Computed values

## SiGe in P-6m2
GGA-PBEsol results
calculated minimum vertical band gap: 0.462 eV

## B2 Ir3 La1 in No. 191
GGA-PBEsol results
calculated energy gap: 0.00 eV
experimental value: band gap = 0 eV (a metal, no gap)

## Mg3 Sb2 in No. 164, +3% equibiaxial strain in (0001), other strain components zero
r²SCAN results
avg. NN distance rNN: 2.942 Å
minimum first-shell distance around Sb: 2.880 Å
longest Sb–X distance (X = first-shell neighbor): 3.190 Å

## NaCl-type SrTe, +2.4% equibiaxial strain in (110), other strain components zero
GGA-PBEsol results
remark: doubtful
electron effective mass m*: 0.35 m₀

## CuPt-type InAlP₂
LDA results
hole effective mass (harmonic mean over directions): 0.249 m₀

## GaBAs2 in P-4m2, -1.2% biaxial strain in the (001) plane
GGA-PBEsol results
G_Hill: 68.20 GPa
isotropic Young's modulus in the Voigt–Reuss–Hill (VRH) scheme: 167.8 GPa
C11: 208.3 GPa
C12: 31.83 GPa
C13: 64.98 GPa

## Pd1 Te2 in No. 164, ε_biax = -0.8% in the (0001) plane
GGA-PBEsol results
bulk resistivity at room temperature: 17.6 micro-ohm cm
experimental value: unstrained Pd1 Te2 (CdI2 type, P-3m1): resistivity = 60 μΩ cm (ceramic, 300 K, electrical resistivity)

## GaAlN2 in P4/mmm, at 20 GPa
GGA-PBEsol results
volume: 8.3 Å^3/atom

## ScAuGe in P63mc, at 10 GPa
GGA-PBE results
volume: 17.5 Å^3/atom
experimental value: ScAuGe (P63mc) at ambient pressure: volume = 18.34 Å³/atom (diffraction)

## D022-TiGa₃
optB88-vdW results
DOS near EF (about ±0.2 eV): 0.378 states/eV per atom
mean magnitude of the group velocity on the Fermi surface: 5.420 10⁵ m/s

## N2 Nb1 Ru1 in No. 164, at the lattice parameters of TaNbN₂
GGA-PBEsol results
DOS near EF (about ±0.2 eV): 0.803 states/eV per atom

## Mo2RuCu in P4mm
GGA-PBE results
DOS near EF (about ±0.2 eV): 1.041 states/eV per atom
mean magnitude of the group velocity on the Fermi surface: 2.528 10⁵ m/s

## cubic ReO₃
r²SCAN results
remark: without LO-TO splitting
ω_max(Γ): 691 cm⁻¹

## α-CaF₂, under 8 GPa pressure
r²SCAN results
electron effective mass m*: 0.57 m₀

## 2H graphite (C), ε_biax = +1% in the (0001) plane
optB88-vdW results
energy relative to the unstrained structure: 6.259 meV per atom
mean in-plane stress σ∥ (positive = tensile): 11.74 GPa

## Mg1 O2 Zn1 in No. 160, ε_biax = +0.75% in the (0001) plane
PET-MAD-S 1.6 (machine-learned potential) results
lowest ω_opt(Γ) (< 0 if imaginary): 123.8 cm⁻¹